Computed values

According to rVV10, PtSrCl6 (space group R-3m, rhombohedral) has a calculated direct band gap of 1.348 eV.
At the HISS level, C5FeO5 (space group C2/c, monoclinic) ((001) plane strained biaxially by -1%) shows a calculated direct band gap of 5.475 eV.
According to DD-RSH-CAM, C4Cl3CoO4Ge (space group R3, rhombohedral) (under 1 GPa) has a calculated direct band gap of 7.141 eV.
At the HSE06+D3 level, C8H7NTe2 (space group P21, monoclinic) shows a calculated direct band gap of 1.309 eV.
According to DFT-HSE06, ordered Cd0.75Zn0.25S (space group R-3m, rhombohedral) has a calculated direct band gap of 1.144 eV and a median photon energy of the optical transitions of 5.623 eV.
According to DFT-HSE06, Mo2WSe2Te4 (space group P3m1, trigonal) has a calculated direct band gap of 0.917 eV.
According to DFT-HSE06, Al2Se3S2 (space group Cm, monoclinic) (uniaxial strain ε = -2% along [010]) has a calculated direct band gap of 2.909 eV, a strain energy Es of 2.777 meV/atom and a uniaxial stress (tension positive) of -1.776 GPa.
At the HSE06+D3 level, Pt2SnS2Se4 (space group Cm, monoclinic) shows a calculated direct band gap of 1.699 eV.
According to DD-PBE0, CsRb3P2I10 (space group Pmm2) has a calculated direct band gap of 3.258 eV.
At the HSE06+D3(BJ) level, ordered WSTe0.75Se0.25 (space group Cm, monoclinic) shows a calculated direct band gap of 0.477 eV.
At the HSE12 level, PbBF5 (space group Pmn21, orthorhombic) (at the lattice parameters of BaBF5) shows a calculated direct band gap of 7.563 eV and a median photon energy of the optical transitions of 11.80 eV.
At the DFT-HSE06 level, strontium monoaluminate (space group P21, monoclinic) ((010) plane strained biaxially by -0.5%) shows a calculated direct band gap of 6.079 eV and a median photon energy of the optical transitions of 13.08 eV. Experimentally, unstrained SrAl2O4 (P21) has a band gap of 6.5 eV.